Al7Ni2Co3Pt2 [P2/m] ([010], [100] shear strain component = +4.5%) was studied in vdW-DF2, where its density of states within about 0.4 eV of the Fermi level equals 0.502 states/eV per atom, its spin polarisation near the Fermi level equals -10.80 % and its largest spin moment on one atom equals 0.712 μB.
Within mBEEF, AuNaCaGeS4 [C2] is found to have a hole mass (harmonic mean over directions) of 1.047 m_e.
ScPd5Al4 [P4/mmm] was studied in hybrid DFT (HSE06), where its density of states within about 0.2 eV of the Fermi level equals 0.337 states/eV per atom.
AlCr2Ta2C3 [P63/mmc] (biaxial ε_∥ = +1%, (0001) plane) was studied in MGGAC, where its magnetic moment equals 0.40 μB/atom.
thiourea (CH4N2S) phase VI [Pnma] (pressure: 3 GPa) was studied in rVV10, where its hole mass (harmonic mean over directions) equals 1.661 m_e.
Within hybrid DFT (HSE06), Mg2BeSeTe2 [Imm2] (biaxial ε_∥ = -1.2%, (010) plane) is found to have a volume of 26.7 Å³/atom.
Within DFT (PBEsol), TaKO3 [Pm-3m] (remark: doubtful) is found to have a hole mass (harmonic mean over directions) of 1.452 m_e.
Within hybrid DFT (HSE06), Ag3AsO4 [R3c] (-0.5% uniaxial strain along [11-20]) is found to have a calculated band gap of 1.29 eV. In the lab, unstrained Ag3AsO4 (P-43n) shows a band gap of 1.6 eV (powder).
Within DFT (LDA), TaMoTiC3 [P3m1] (-3% uniaxial strain parallel to [0001]) is found to have a density of states within about 0.2 eV of the Fermi level of 0.406 states/eV per atom.
Within DFT (r2SCAN), SnFe7 [I4/mmm] is found to have a magnetic moment of 2.27 μB/atom.
Within BEEF-vdW, ZnCu2Hf [P4/mmm] is found to have a formation energy of -0.08 eV/atom.
Within MVS, Cr2VTi3N2 [P-3m1] (remark: doubtful) is found to have a magnetic moment of 0.62 μB/atom.
Within rVV10, InSbS2 [R3m] (biaxial ε_∥ = +0.75%, (0001) plane) is found to have a calculated smallest direct gap of 0.477 eV.
Within DFT (r2SCAN), Ga7P2As4Sb [R3m] (remark: doubtful: the gap is so narrow that the bands may be inverted) is found to have an electron effective mass of 0.09 m_e.
Ge2H12B2N2 [P21/c] was studied in DFT (LDA), where its electron effective mass equals 0.69 m_e.
C6H5ClN2 [P-1] (pressure: 6 GPa) was studied in rVV10, where its volume equals 8.9 Å³/atom. In experiments on C6H5ClN2 (P-1) at ambient pressure, the volume is 12.61 Å³/atom (123 K, diffraction).
Within PET-OMat-S (machine-learned potential), Ni5RuWNb [Pmm2] (biaxial ε_∥ = -3%, (001) plane) is found to have an energy relative to the unstrained cell of 21.27 meV/atom and a mean in-plane stress, positive in tension of -9.474 GPa.
Within hybrid DFT (HSE06), Sr5N2Se2 [C2/m] (biaxial ε_∥ = +3%, (001) plane) is found to have a lattice constant a of 14.65 Å, a lattice constant b of 5.184 Å, a lattice constant c of 8.151 Å, a density of 4.181 g/cm³, a mean distance to the nearest neighbour of 2.716 Å and a shortest distance from Se to its first shell of neighbours of 3.118 Å.
Within DFT (PBEsol), SnHg2SiP4 [I-4] is found to have an elastic constant C33 of 101.5 GPa, an elastic constant C44 of 47.87 GPa, a Poisson's ratio (Hill average) of 0.294, a longitudinal speed of sound in a polycrystal of 4.473 km/s, a transverse speed of sound in a polycrystal of 2.416 km/s and an elastic Debye temperature of 282.6 K.
Within PET-OMat-S (machine-learned potential), ZnCo2Mn [Fm-3m] (remark: without LO-TO splitting) is found to have a highest zone-center phonon of 263 cm-1.
alpha-O (-1% uniaxial strain parallel to [010]) was studied in PBEsol+SOC, where its calculated band gap equals 1.37 eV.
Within DFT (r2SCAN), HfCdN2 [I41/amd] is found to have a density of 10.43 g/cm³, a mean distance to the nearest neighbour of 2.209 Å, a lattice constant a of 4.520 Å, a lattice constant c of 9.936 Å and a mean distance from the Cd site to its 4 nearest neighbours of 2.280 Å.
BaAsF [Cmcm] was studied in DFT (PBEsol), where its lowest optical phonon at the zone centre (negative if imaginary) equals 78.09 cm⁻¹.
Within rVV10, CAuClSe [Cmcm] (-1.5% biaxial strain parallel to (010), zero out-of-plane strain) is found to have a hole mass (harmonic mean over directions) of 1.046 m_e, an energy relative to the unstrained cell of 0.855 meV/atom and a mean in-plane stress, positive in tension of -0.367 GPa.
In3LiP2Te2 [P-4m2] was studied in DFT (PBEsol), where its hole mass (harmonic mean over directions) equals 0.230 m_e, its shear modulus (Hill average) equals 15.78 GPa, its Young's modulus (Hill average) equals 42.04 GPa, its elastic constant C11 equals 81.49 GPa and its elastic constant C12 equals 18.15 GPa.
Within PET-MAD-S 1.6 (machine-learned potential), Bi3Te2S2 [C2/m] (remark: doubtful: it relaxed to a cell whose proportions differ from the given one's by over 8%) is found to have a bulk modulus of 27 GPa.
Be4CdS5 [P3m1] was studied in DFT (r2SCAN), where its formation energy equals -1.04 eV/atom.
ZrTi5WN7 [R3m] was studied in DFT (PBEsol), where its density of states within about 0.4 eV of the Fermi level equals 0.421 states/eV per atom.
NbGe2O6 [P-31m] was studied in TPSS (remark: doubtful: a missing or small moment may come from starting with too little spin, or none), where its density of states within about 0.2 eV of the Fermi level equals 0.365 states/eV per atom.
Sr3RuO6 [R-3] was studied in AM05, where its spin polarisation near the Fermi level equals 72.39 % and its largest spin moment on one atom equals 1.274 μB.
BiP [C2/m] (at 0.5 GPa) was studied in DFT (r2SCAN) (remark: doubtful), where its lattice constant a equals 11.83 Å.
Within HSE06+D3(BJ), C5H4Br2OS2 [C2/c] (pressure: 4 GPa) is found to have a calculated smallest direct gap of 3.152 eV and a hole mass (harmonic mean over directions) of 0.743 m_e.